Simulation summary

[r2SCAN meta-GGA] tetragonal As4 Ba3 Hg2 Mn4 in I4/mmm: volume = 25.8 Å³/atom
[r2SCAN+rVV10] monoclinic F1 Nb1 O4 Se1 in P21/m: volume = 14.5 Å³/atom
[r2SCAN meta-GGA] tetragonal Mg1 Sc4 Si2 in P4/nmm: volume = 20.8 Å³/atom
[r2SCAN+U] Ni3GeO5 in C2/m: volume = 9.9 Å³/atom
[r2SCAN meta-GGA] ZnTi4N3 in P63/mmc: volume = 11.2 Å³/atom
[r2SCAN meta-GGA] ScTi6Mn8AlH2 in P4/mmm: volume = 13.7 Å³/atom
[r2SCAN+U+rVV10] orthorhombic Bi2 Co1 Cu1 O6 in Pnma: volume = 13.2 Å³/atom
[r2SCAN+U] orthorhombic Co1 Mg2 O4 in Imma: volume = 10.1 Å³/atom
[r2SCANh] orthorhombic Ca2 Ga2 O5 in Ima2: volume = 12.0 Å³/atom
[r2SCAN+U] cubic Cd2 Co1 O4 in Fd-3m: volume = 12.7 Å³/atom
[r2SCANh] monoclinic Ba1 Se3 Zr1 in C2/m, spin-unpolarized: volume = 29.3 Å³/atom
[r2SCAN+rVV10] monoclinic In2 Se5 Si1 in Pc: volume = 27.8 Å³/atom
[r2SCAN meta-GGA] tetragonal Al1 Co1 Ga4 in I4/mcm: volume = 15.3 Å³/atom
[r2SCAN meta-GGA] monoclinic Bi1 O4 Y1 in P21/c: volume = 13.2 Å³/atom
[r2SCAN meta-GGA] monoclinic B2 Mg1 O4 in C2/c: volume = 8.8 Å³/atom
[r2SCAN meta-GGA] tetragonal Ga2 H4 Li2 Sc2 Ti1 in I4/mmm: volume = 12.1 Å³/atom
[r2SCAN meta-GGA] triclinic Ag2 Cu3 O6 in P-1: volume = 12.0 Å³/atom
[r2SCAN+rVV10] rhombohedral Sb2Se3 in R-3m, spin-unpolarized: volume = 27.2 Å³/atom; vs lab value: Sb2Se3 (Pnma): volume 26.92 Å³/atom (diffraction)
[GGA-PBEsol] V3BO in Cmcm: volume = 9.7 Å³/atom
[r2SCAN+D4] chalcopyrite ZnGeSb2: volume = 28.1 Å³/atom
[r2SCAN meta-GGA] Ba2HfNbTe6 in P3: volume = 34.7 Å³/atom
[r2SCAN meta-GGA] CoNiSi4 in R-3m: volume = 12.7 Å³/atom
[r2SCAN meta-GGA] orthorhombic Co2 N1 in Cmmm: volume = 9.4 Å³/atom; vs lab value: Co2 N1 (Pnnm): volume 9.52 Å³/atom (diffraction)
[r2SCAN meta-GGA] orthorhombic Ag3 Ba1 P1 in Cmcm: volume = 22.6 Å³/atom